## Ca<sub>2</sub>CuO<sub>3</sub> (Immm, No. 71), lanthanum-on-calcium substitution, site fraction 1/10
PBEsol results
ΔE<sub>sub</sub>: -1.05 eV

## KCdCO<sub>3</sub>F (P-6c2, No. 188), neutral cadmium vacancy, 42 atoms per supercell, pure elements as reference
HSE06 results
remark: doubtful: it includes the strain energy of another functional's geometry
E<sub>f</sub>: 6.51 eV

## YZnGa<sub>3</sub> (I4mm, No. 107)
PET-OMAD-S (machine-learned potential) results
wavenumber of the lowest-lying optical phonon at the Brillouin zone centre (negative if imaginary): 32.71 cm^-1

## AgAlO2 (Pna21), Br substituting for O (2-fold site), 1 in 16
HSE06 results
calculated largest E<sub>g</sub> near the Fermi energy: 1.959 eV
calculated electronic gap between occupied and empty levels: 0.000 eV
measured: undoped AgAlO2 (Pna21): band gap = 2.95 eV (powder)

## Nb<sub>3</sub>Pd<sub>2</sub> (I4/mmm, No. 139), (1 0 1) slab, 5.5 Å thick
r2SCAN+SOC results
remark: doubtful: it includes the strain energy of another functional's geometry
surface energy σ: 2.29 J/m2

## ScZrS (P4/nmm, No. 129), neutral scandium on the zirconium site, supercell of 24 atoms
PBEsol results
density of states N(E) averaged over approximately E<sub>F</sub> ± 0.4 eV: 0.762 states/eV per atom

## TiPd<sub>4</sub>Al<sub>3</sub> (R-3m, No. 166)
HSE06 results
density of states N(E) averaged over approximately E<sub>F</sub> ± 0.4 eV: 0.356 states/eV per atom

## PbSnSe2 (R-3m), (11-20) surface, 6.4 Å film
HSE06 results
calculated energy gap: 0.00 eV

## MoPd2Ge3 (Pmc21), (110) surface, 10.0 Å film
r2SCAN results
nearest-neighbor distance averaged over all atoms: 2.478 Å
film thickness measured between the outermost atomic centers: 9.816 Å
shortest nearest-neighbor distance: 2.438 Å

## LiLuTe<sub>2</sub> (P-3m1, No. 164)
r2SCAN results
average volume per atom: 27.7 Å³/atom

## WSTe, neutral tungsten on the tellurium site in a sheet, 48 atoms per supercell, pure elements as reference
LDA results
remark: doubtful: it includes the strain energy of another functional's geometry
E<sub>f</sub>: 5.08 eV

## La<sub>6</sub>GaSb<sub>2</sub> (P-62m, No. 189), (10-10) slab, 7.4 Å thick
HISS results
work function Φ: 2.64 eV

## InSiTe<sub>3</sub>, two-dimensional crystal
r2SCAN+D3(BJ) results
ionization potential (IP): 5.51 eV

## MgTa<sub>2</sub>O<sub>6</sub> (C2/m, No. 12)
G0W0+BSE results
electron–hole binding energy of the lowest direct excitonic state: 1.468 eV
spectral position of the lowest-energy bright exciton: 5.268 eV
index of refraction n at a wavelength of 589 nm accounting for electron-hole attraction: 1.988
measured: MgTa2O6 (P42/mnm): refractive index = 2.07 (in the basal plane, direct focusing in a polarizing microscope)

## ScInS<sub>3</sub> (P2<sub>1</sub>/m, No. 11), two-dimensional crystal, 1L
r2SCAN+D3(BJ) results
CBM effective mass: 0.70 m₀

## BaO<sub>6</sub>Cl<sub>2</sub> (Fdd2, No. 43), selenium-on-chlorine substitution, site fraction 1/8
r2SCAN results
total spin moment m<sub>s</sub> of the cell: 1 μB
largest on-site spin moment: 0.225 μB

## Ni<sub>4</sub>Co<sub>8</sub>Pd<sub>3</sub>Pt (P3m1, No. 156)
HSE12s results
density of states N(E) averaged over approximately E<sub>F</sub> ± 0.4 eV: 0.264 states/eV per atom
spin polarization near the Fermi level: 5.39 %
largest on-site spin moment: 2.352 μB

## TiS (P63/mmc), (11-20) surface, 8.0 Å film
HSE06 results
calculated energy gap: 0.00 eV

## Zn<sub>3</sub>S<sub>2</sub>Se (P3m1, No. 156), (11-20) slab, 5.8 Å thick
PBEsol+D3(BJ) results
remark: doubtful: it includes the strain energy of another functional's geometry
surface energy σ: 0.76 J/m2

## Mn<sub>27</sub>Co<sub>2</sub> (Cm, No. 8), near pair
r2SCAN results
remark: doubtful
shortest Co···Co pair distance d<sub>min</sub>: 2.825 Å

## Ca<sub>2</sub>Rh<sub>3</sub>AlSi<sub>4</sub> (P-4m2, No. 115), neutral calcium self-interstitial, 30 atoms per supercell, pure elements as reference
optPBE-vdW results
remark: doubtful: it includes the strain energy of another functional's geometry
E<sub>f</sub>: 3.62 eV

## Ti<sub>3</sub>TaAl<sub>2</sub>C<sub>2</sub> (P3m1, No. 156)
PET-OMat-S (machine-learned potential) results
formation enthalpy: -0.71 eV/atom

## HgZn<sub>5</sub>S<sub>5</sub>Se (P3m1, No. 156), chlorine-on-sulfur substitution (site 5 of 5), site fraction 1/20
LDA results
remark: doubtful: it includes the strain energy of another functional's geometry
ΔE<sub>sub</sub>: 1.25 eV

## H2VSeO5 (P-1), S substituting for O (next to 1 Se and 2 V), 1 in 20
HSE06+D3(BJ) results
calculated electronic gap between occupied and empty levels: 3.287 eV
total spin moment m<sub>s</sub> of the cell: 4 μB
largest on-site spin moment: 0.823 μB

## ordered GaTe<sub>0.375</sub>Se<sub>0.375</sub>S<sub>0.25</sub> (Cm, No. 8), tin-on-gallium substitution (site 4 of 8), site fraction 1/16
LDA results
remark: doubtful: it includes the strain energy of another functional's geometry
ΔE<sub>sub</sub>: 1.25 eV

## SrSn<sub>2</sub>Ge<sub>2</sub> (P-3m1, No. 164), (11-20) slab, 9.6 Å thick
r2SCAN results
work function Φ: 3.84 eV

## Ba4Mg4PbGe3 (I4mm)
PBEsol results
longitudinal wave velocity of the polycrystalline aggregate: 3.563 km s⁻¹
speed of sound (shear waves, polycrystal): 2.121 km s⁻¹
elastic-constant Debye temperature T<sub>D</sub>: 227.1 K

## U<sub>2</sub>Cu<sub>2</sub>As<sub>3</sub>O (P4/nmm, No. 129), lanthanum-on-uranium substitution (12-fold site), 25% La-doped
PBEsol results
density of states N(E) averaged over approximately E<sub>F</sub> ± 0.4 eV: 1.051 states/eV per atom
spin polarization near the Fermi level: 79.26 %
total spin moment m<sub>s</sub> of the cell: 5.883 μB
largest on-site spin moment: 1.681 μB

## TaNiSi (Pnma, No. 62), (1 0 0) slab, 12.3 Å thick
r2SCAN results
work function Φ: 4.88 eV

## LaCoGe<sub>2</sub> (Cmcm, No. 63), (0 0 1) slab, 12.6 Å thick
r2SCAN+rVV10 results
density of states N(E) averaged over approximately E<sub>F</sub> ± 0.2 eV: 0.713 states/eV per atom

## U<sub>2</sub>Pt<sub>2</sub>In (P4/mbm, No. 127)
MS-PBEl results
remark: not the ground state
calculated energy gap: 0.00 eV
measured: band gap = 0 eV (U3Si2 type, a metal, no gap)

## In<sub>4</sub>Sn<sub>4</sub>BiSb<sub>3</sub> (P-43m, No. 215)
PBEsol results
highest Γ-point phonon frequency of the simulation cell: 112.5 cm^-1